First-principles data

Calculations on TeI2Br2 (space group P-1, No. 2) with r²SCAN+rVV10 yield a mean atomic volume of 38.1 Å^3/atom.
Calculations on Ba3Sb4O13 (space group R3m, No. 160) with r²SCAN yield a mean atomic volume of 15.0 Å^3/atom.
Calculations on Eu2O2Br (space group I4/mmm) with GGA-PBE yield a mean atomic volume of 21.8 Å^3/atom.
With r²SCAN, we obtain for Fe3CoO6 (space group Cm, No. 8) a mean atomic volume of 10.7 Å^3/atom.
With r²SCAN+rVV10, we obtain for Sr2P2TeS5 (space group P1) a mean atomic volume of 25.5 Å^3/atom.
With r²SCAN, we obtain for NaAgO2 (space group C2/m) a mean atomic volume of 13.0 Å^3/atom.
Calculations on Rh3La (space group R-3m, No. 166) with r²SCAN yield a mean atomic volume of 18.1 Å^3/atom. In experiments on it, the volume is 18.06 Å³/atom (diffraction).
With r²SCAN, we obtain for CdSi2Te (space group P2221, No. 17) a mean atomic volume of 26.9 Å^3/atom.